We ran r2SCAN+rVV10 on tetragonal Lu$_2$RhTl [P4/mmm] and found that its magnetization M is 0.00 μB per atom.
We ran the study of adsorption in HSE06 (starting from r2SCAN's structures) on a (610) slab of orthorhombic Pt$_2$Ga [Pmma] and found that its ΔE$_{ads}$(CO) at the HSE06 level is -1.80 eV.
We ran r2SCAN meta-GGA on a (100) slab of tetragonal Fe$_3$Co$_4$Ga [P4/mmm] (remark: on the FeCo side of (100), with the saddle 0.01 eV below the gas) and found that its activation barrier E$_a$ for dissociative adsorption of H$_2$O(g) calculated with the r2SCAN functional is 0.00 eV.
We ran r2SCAN+rVV10 on monoclinic LiGaI$_3$ [P2$_1$/m] and found that its magnetization M is 0.00 μB per atom.
We ran r2SCAN meta-GGA on tetragonal LiMg$_6$GaO$_8$ [P4/mmm] and found that its magnetization M is 0.00 μB per atom.
We ran r2SCAN meta-GGA on tetragonal YHf$_4$N$_4$ [I4/m] and found that its ΔH$_f$ is -1.69 eV/atom.
When tetragonal Rb$_2$BaTa$_2$O$_7$ [I4/mmm] is calculated with DFT-LDA, the static dielectric constant for point-charge screening is 31.9.
We ran HSE06 hybrid DFT on orthorhombic SrGa$_2$Te$_4$ [Cccm] and found that its calculated smallest direct gap is 1.30 eV and its calculated E$_g$^SOC is 0.96 eV. As measured, SrGa2Te4 (I4/mcm) has a band gap of 0.93 eV (powder, 295 K, diffuse reflectance).